Crystal, Symmetry, System, experimental value, Theory, Result
Ba3V2O8, R-3m, at 12 GPa, "Ba3V2O8 (R-3m) at ambient pressure: density = 5.14 g/cm³; Ba3V2O8 (R-3m) at ambient pressure: a = 5.773, c = 21.339 Å (diffraction)", r²SCAN, a 5.521 Å; c-axis length 20.90 Å; density ρ 5.795 g/cc; average nearest-neighbor distance 1.896 Å; longest center-to-vertex distance in the Ba coordination polyhedron 2.817 Å; volume change -10.94 %
LaCuSi, P63/mmc, -4.5% uniaxial strain along [11-20], "unstrained LaCuSi (P63/mmc): a = 4.265, c = 8.154 Å (diffraction)", r²SCAN, a 4.185 Å; c-axis length 8.614 Å; density ρ 6.014 g/cc; average nearest-neighbor distance 2.641 Å; minimum first-shell distance around La 3.178 Å; longest center-to-vertex distance in the La coordination polyhedron 3.286 Å
LaLuO₈V₂, I4̄m2, "biaxial ε_∥ = +1%, (001) plane", -, r²SCAN, a 7.320 Å; c-axis length 6.343 Å; density ρ 5.313 g/cc; average nearest-neighbor distance 1.826 Å; minimum first-shell distance around La 2.424 Å; longest center-to-vertex distance in the La coordination polyhedron 2.530 Å
BSi2As, I-42d, -, -, HSE, a 5.076 Å; c-axis length 10.03 Å; density ρ 3.647 g/cc; average nearest-neighbor distance 2.113 Å; minimum first-shell distance around Si 2.022 Å; longest center-to-vertex distance in the Si coordination polyhedron 2.022 Å